DFT results

CaLa3Pt2 intermetallic (Pmc21, No. 26); HSE; computed band gap: 0.00 eV
BeCd2SeTe2 (Imm2, No. 44), (010) slab, d_slab = 6.4 Å; TASK; computed band gap: 2.05 eV
RbLiTeCl6 (P312, No. 149); r²SCAN; computed band gap: 3.36 eV
scandium manganese palladium germanide Sc3Mn2PdGe3 (Amm2, No. 38); HSE (remark: not the ground state); computed band gap: 0.00 eV
MgHg2SSe2 (Cmc21), (110) surface, 12.6 Å film; HSE12; computed band gap: 2.15 eV
potassium iridium sulfide KIrS2 (P-3m1, No. 164), (11-20) slab, d_slab = 11.0 Å; HSE12+SOC; computed band gap: 1.71 eV
Ag2ZnSiS4 (C2); DD-RSH-CAM; computed band gap: 3.36 eV; vs measured: Ag2ZnSiS4 (Pc): optical gap = 3.28 eV (at an unstated temperature, by diffuse reflectance spectroscopy)
ScRu2Bi intermetallic (Fm-3m, No. 225), (110) slab, d_slab = 9.1 Å; HSE; computed band gap: 0.00 eV